According to DFT-PBE, MgSiP2 (magnesium silicon diphosphide) [R-3m, no. 166] has an a of 3.511 angstrom, a c lattice constant of 18.82 angstrom, a density of 2.834 g/cm3, an average distance from each atom to its closest neighbor of 2.498 angstrom and a minimum atomic pair distance r_min of 2.426 angstrom. In experiments on MgSiP2 (chalcopyrite, I-42d), the density is 2.29 g/cm³ (from lattice constants).

According to DFT-PBEsol, indium substituting for silicon (8-fold site) in ZrCuSi2 [P4/nmm, no. 129] (1/16 substitution) has an a of 3.700 angstrom, a c lattice constant of 8.963 angstrom, an average distance from the impurity site to the 8 nearest atoms of 2.807 angstrom and a ΔV_atom/V_atom of 1.613 %.

According to DFT-PBEsol, Mo substituting for Nb in Li2TaNbO6 [R3] (1 in 4) has an a of 5.131 angstrom, a c lattice constant of 13.77 angstrom, an average distance from the impurity site to the 6 nearest atoms of 1.958 angstrom and a ΔV_atom/V_atom of -0.424 %.

At the DFT-PBEsol level, LaAlSi [I4_1md, no. 109] shows an a of 4.275 angstrom and a c lattice constant of 14.60 angstrom. In the lab, it shows a = 4.306, c = 14.664 Å (single crystal, 150 K, single-crystal X-ray diffraction).

At the DFT-PBEsol level, Al2PAs [R3m] (under +1.2% of biaxial strain in the (0001) plane ({111} on the underlying cubic axes)) shows an a of 3.989 angstrom and a c lattice constant of 19.18 angstrom.

At the rev-vdW-DF2 level, Ge2SbGaTe5 [P3m1] shows an a of 4.200 angstrom and a c lattice constant of 16.72 angstrom.

According to DFT-PBEsol, boron substituting for aluminum in AlPO4 (aluminium orthophosphate) [I-4, no. 82] (1/5 substitution) has an a of 4.875 angstrom, a c lattice constant of 7.234 angstrom, an average distance from the impurity site to the 4 nearest atoms of 1.466 angstrom and a ΔV_atom/V_atom of -9.174 %.

At the r2SCAN+D3(BJ) level, In substituting for Si in orthorhombic SiS2 [Ibam] (1 in 16) shows an a of 5.420 angstrom, a b-axis lattice constant of 9.736 angstrom, a c lattice constant of 5.582 angstrom, an average distance from the impurity site to the 4 nearest atoms of 2.449 angstrom and a ΔV_atom/V_atom of 1.166 %.

At the DFT-r2SCAN level, Cd substituting for Ag in AgCu2 [P-3m1] (1 in 9) shows an a of 2.733 angstrom, a c lattice constant of 6.366 angstrom, an average distance from the impurity site to the 12 nearest atoms of 2.739 angstrom and a ΔV_atom/V_atom of 0.718 %.

At the DFT-PBE level, LiAg2 [P-3m1, no. 164] shows an a of 2.936 angstrom and a c lattice constant of 6.801 angstrom.

According to DFT-PBE, Na2ClBr [R-3m, no. 166] has an a of 4.142 angstrom and a c lattice constant of 20.31 angstrom.

At the DFT-PBE level, Cs substituting for K (site 2 of 2) in KO3 [I4/mcm] (1 in 8) shows an a of 8.948 angstrom, a c lattice constant of 7.319 angstrom, an average distance from the impurity site to the 8 nearest atoms of 3.106 angstrom and a ΔV_atom/V_atom of 4.883 %.